Simulation summary

Crystal, Space group, Case, Method, Remark, Electron effective mass [m_0], lab value
Ga₂AlAsSb₂, "Imm2, #44", -, DFT-PBEsol, -, 0.04, -
YInAlGaO₆, "R3, #146", -, r2SCAN+D3(BJ)-ATM, -, 0.36, -
ZrSn₂S₆ (zirconium tin sulfide), "C2/m, #12", -1.5% equibiaxial strain in (001), rev-vdW-DF2, -, 0.69, -
GaB₅N₄P₂, "Cm, #8", -, PBE+D3, -, 0.84, -
ordered TlBr₀.₅Cl₀.₅, "P4/mmm, #123", -, DFT-PBE, -, 0.23, -
rhombohedral moly disulfide, -, "[0001], [112̄0] shear strain component = +0.75%", GLLB-SC, doubtful: the result may have an error that comes from the set-up or the analysis, 0.62, "MoS2 (P63/mmc): electron mass = 0.85 m_e (approximate, electron-doped surface layer, density of order 1e13 cm-2, ARPES)"
GeHf2N4, Pm, -, optB88-vdW, doubtful, 0.37, -
Mg₂HgSeTe₂, "I4̄m2, #119", -, DFT-PBEsol, -, 0.09, -
WZ indium monophosphide, -, under uniaxial strain of +1.5% in the [0001] direction, DFT-PBE, -, 0.04, "InP (P63mc): electron mass = 0.078 m_e (nanostructure, along c, magneto-photoluminescence up to 29 T)"
GaAl₂PAs₂, "I4̄m2, #119", -, DFT (LDA), -, 0.33, -
zinc monoselenide, "R3m, #160", +1% equibiaxial strain in (0001), DFT-PBEsol, -, 0.09, "unstrained ZnSe (phase not stated): electron mass = 0.17 m_e (300 K, zincblende and wurtzite not distinguished)"
Sc2GaAlO6, P-6m2, -2% biaxial strain in the (0001) plane, DFT-r2SCAN, -, 0.61, -
titanium orthosilicate, "Pmn2₁, #31", -, DFT-PBEsol, -, 1.16, -
AlGa₂N₃ (aluminum gallium nitride), "Cc, #9", under uniaxial strain of -0.5% in the [100] direction, DFT-PBEsol, -, 0.22, -
SrPbZr₂O₆ (strontium lead zirconium oxide), "P4/mmm, #123", fixed SrPbTi₂O₆ cell, DFT-r2SCAN, doubtful, 0.84, -
aluminum orthotantalate, "I4₁md, #109", -, DFT-PBE, -, 1.22, -
Ta₃NbN₄O₄, "Cm, #8", +2% equibiaxial strain in (001), mBJ, -, 1.48, -
monoclinic HfO2, P21/c, -, DFT-PBE, -, 1.27, -
ordered Sc₀.₆Al₀.₄N, "Immm, #71", "+1% equibiaxial strain in (001), other strain components zero", DFT-PBEsol, -, 0.31, -
AlBN₂, "Pmm2, #25", at p = 4.5 GPa, rVV10, -, 0.48, -
MgZn₂Se₃ (magnesium zinc selenide), "Imm2, #44", -, PBE+D3, -, 0.13, -
LaYAl₂O₆ (lanthanum yttrium aluminum oxide), "R32, #155", under uniaxial strain of +3.6% in the [112̄0] direction, vdW-DF-cx, "doubtful: the cells may differ in a second way, such as a distortion that only some of them made, so their differences needn't come from the stated change", 1.19, -
Bi₂BrICl₄, -, "two-dimensional crystal, +1% in-plane biaxial strain", GLLB-SC, -, 0.81, -
CdZnGa4O8, F-43m, -1.2% biaxial strain in the (110) plane, DFT (LDA), -, 0.22, -
Sn₂Si₂SO₇, "Cm, #8", -, SCAN, -, 0.33, -
SrPbSn₂O₆ (strontium lead tin oxide), "Pmm2, #25", -, DFT-PBE, -, 0.23, -
SrAl2ZrO6, I-42m, -, DFT-PBEsol, -, 1.28, -
CdZnNb₂S₇ (cadmium zinc niobium sulfide), "C2, #5", -, DFT-PBEsol, doubtful, 1.23, -
ordered GaSe₀.₅S₀.₅, -, two-dimensional crystal, DFT-r2SCAN, -, 0.24, -
silicon(IV) oxide, "Ima2, #46", +0.5% equibiaxial strain in (001), DFT-r2SCAN, -, 0.59, "SiO2 (amorphous): electron mass = 0.5 m_e (film, tunnelling effective mass, thermally grown thin oxide, Fowler-Nordheim tunnelling)"
ordered Hf₀.₂₅Zr₀.₇₅S₂, "I4̄2m, #121", at p = 1 GPa, GFN1-xTB (tight binding), doubtful, 1.85, -
silver tantalate, "R3̄c, #167", "uniaxial [11̄00] strain of +4.5%, laterally clamped", DFT (LDA), doubtful, 0.44, -